Calculated properties

1. 2H-gold, uniaxially strained by +0.5% along [11-20]: HSE12s volume per atom 17.7 Å3/atom [experiment: unstrained Au (P63/mmc): volume = 17.77 Å³/atom (diffraction)]
2. Ti$_{4}$GaC$_{2}$Se (P-6m2): DFT (LDA) volume per atom 13.0 Å3/atom
3. HfMoN (P4/nmm): WC volume per atom 12.9 Å3/atom
4. La$_{2}$Pd$_{2}$Sn (Immm): DFT-PBEsol volume per atom 23.5 Å3/atom
5. CaYPt$_{2}$ (C2): r²SCAN+SOC volume per atom 22.4 Å3/atom
6. Heusler TaNi$_{2}$Al: MACE-MPA-0 (machine-learned potential) volume per atom 13.3 Å3/atom
7. Zr$_{3}$NiAgCuAl$_{3}$ (P-6): DFT-PBEsol volume per atom 16.7 Å3/atom
8. CaBi2ZrO6 (R3), at 3 GPa: DFT (LDA) volume per atom 14.1 Å3/atom